* NiPd4Al5 (P4/mmm, #123): HSE06 N(E) within ~0.2 eV of EF 0.252 states/eV per atom
* gamma′-Ni3Al (Pm-3m), -0.8% biaxial strain in the (001) plane: PBEsol N(E) within ~0.2 eV of EF 0.898 states/eV per atom, average electron speed at the Fermi level 2.384 10⁵ m/s, degree of spin polarisation around EF -37.33 %, maximum local spin moment 0.253 μ_B, strain energy per atom 1.058 meV/atom, average in-plane stress (tensile positive) -1.938 GPa [experiment: unstrained Ni3Al (cubic Cu3Au type (L1_2), Pm-3m): ordered moment 0.075 μB (for Ni, magnetisation)]